First-principles data

- Cl₅FeW (Ama2): r2SCAN+U+rVV10 average volume per atom 26 Å³/atom; vs lab value: Cl5FeW (C2/c): volume 22.21 Å³/atom (298 K, diffraction)
- BeCo₄Fe₂Ni (P4/mmm): r2SCAN average volume per atom 11 Å³/atom
- Fe11Co2Pt3 (Pm-3m): r2SCAN average volume per atom 13 Å³/atom
- AlIrNbTe₅ (P1): r2SCAN+rVV10 average volume per atom 29 Å³/atom
- ScTeI7 (C2/m): r2SCAN+rVV10 average volume per atom 40 Å³/atom
- Ba₂S₅Y₂ (P2₁/m): r2SCAN average volume per atom 28 Å³/atom
- tetragonal chalcocite (copper(I) sulfide): r2SCAN average volume per atom 15 Å³/atom; vs lab value: volume 15.02 Å³/atom (diffraction)
- MgSe₃Zr (P2₁/m): r2SCAN+rVV10 average volume per atom 24 Å³/atom
- KSbTe₂ (C2/c): vdW-DF-cx average volume per atom 38 Å³/atom
- V2W2O9 (R-3c): r2SCAN average volume per atom 11 Å³/atom
- GeSe₆Y₂Zr (P2₁/c), non-spin-polarized: r2SCAN+rVV10 average volume per atom 23 Å³/atom
- CaCuO₂ (Cmmm): r2SCAN+U average volume per atom 12 Å³/atom
- AsCaLi (Pnma): r2SCAN+rVV10 average volume per atom 20 Å³/atom
- Ag₂Ge₂RuS₅ (Amm2): r2SCAN+rVV10 average volume per atom 19 Å³/atom
- BiPtRhIrO6 (C2): r2SCAN average volume per atom 14 Å³/atom
- rock-salt NbC (Fm-3m): r2SCAN average volume per atom 11 Å³/atom; vs lab value: volume 11.16 Å³/atom (diffraction)
- Fe2PdS4 (Imma): r2SCAN+rVV10 average volume per atom 17 Å³/atom
- GeLu₄Si₃V₄ (Amm2): r2SCAN average volume per atom 18 Å³/atom
- NiPd11Tl4H3 (P4/mmm): r2SCAN average volume per atom 14 Å³/atom
- Ta2PtSn3 (Pmma): r2SCAN average volume per atom 25 Å³/atom
- AlHfMg (P3): r2SCAN average volume per atom 20 Å³/atom
- GeHfPt₂SiZr (P2₁/m): r2SCAN+D4 average volume per atom 16 Å³/atom
- Fe₃NiY₆ (Cm): r2SCAN average volume per atom 24 Å³/atom
- Pb2ZrO5 (P21/m): r2SCAN+rVV10 average volume per atom 14 Å³/atom